PBE0 run on anatase TiO₂, +4.5% shear strain between [100] and [001] finished: computed minimum direct energy gap = 4.736 eV; vs measured: unstrained TiO2 (anatase, I41/amd): smallest direct gap = 3.5 eV
DFT (PBE) run on ZrHfSi₂N₄O₂ (space group P1) finished: computed minimum direct energy gap = 2.949 eV
DFT-LDA run on Ge₈SSe₇ (space group Cm), -0.75% uniaxial strain along [010] finished: computed minimum direct energy gap = 0.807 eV
HSE06@PBE run on Ge₃Si₃N₈ (space group C2), +1.2% biaxial strain in the (010) plane finished: computed minimum direct energy gap = 4.193 eV
DFT (PBEsol) run on Rb₂S₃ (space group Cmc2₁) finished: computed minimum direct energy gap = 1.317 eV
DFT-LDA run on hexagonal BN finished: computed minimum direct energy gap = 3.417 eV; vs measured: BN (hexagonal (layered), P63/mmc): smallest direct gap = 6.42 eV (film, 300 K, photocurrent excitation spectroscopy)
mBJ run on WIn₆O₁₂ (space group R-3), +1% uniaxial strain along [1-100] finished: computed minimum direct energy gap = 4.022 eV
GW (G0W0@PBE) run on 4H-SiC (space group P6₃mc), +1% uniaxial strain along [0001] finished: computed minimum direct energy gap = 4.229 eV; vs measured: unstrained SiC (3C, F-43m): smallest direct gap = 6.0 eV (298 K)
revPBE run on AlGaN₂ (space group R3m), +2.25% shear strain between [11-20] and [1-100] finished: computed minimum direct energy gap = 2.725 eV
hybrid DFT (HSE06) run on BaTiO3 (space group Amm2) finished: computed minimum direct energy gap = 4.415 eV; vs measured: BaTiO3 (P4mm): smallest direct gap = 3.05 eV (298 K, optical absorption)
DFT (PBEsol) run on BaO₆BrCl (space group Cc) finished: computed minimum direct energy gap = 4.158 eV
PBE+D3(BJ) run on Sn₃SSe₅ (space group P3m1), -3% uniaxial strain along [0001] finished: computed minimum direct energy gap = 0.675 eV; vs measured: unstrained Sn3SSe5 (alloy, P-3m1): optical gap = 1.41 eV (300 K, piezoreflectance)